tetragonal In2PBi [I-42d], (110) face, 6.7 Å film; HISS+SOC; calculated band gap 0.63 eV
triclinic Na2AgAuPb2Se4 [P-1]; HSE06; calculated band gap 1.49 eV
Mg6AuBi2 [P-62m]; r2SCAN+SOC; calculated band gap 0.00 eV
monoclinic HfNb2Mo8 intermetallic [C2/m], (001) face, 6.9 Å film; HSE06; calculated band gap 0.00 eV
tetragonal Pd4CoNi3Ge4 (palladium cobalt nickel germanide) [I-42m]; r2SCAN; calculated band gap 0.00 eV
rhombohedral BaPb3 intermetallic [R-3m]; optB88-vdW; calculated band gap 0.00 eV; vs expt.: band gap 0 eV (a metal, no gap)
tetragonal LaPdSb2 (lanthanum palladium antimonide) [P4/nmm]; HSE06; calculated band gap 0.00 eV
rhombohedral Fe3AlGe (iron aluminum germanide) [R-3m], (10-11) face, 8.4 Å film; HISS; calculated band gap 0.00 eV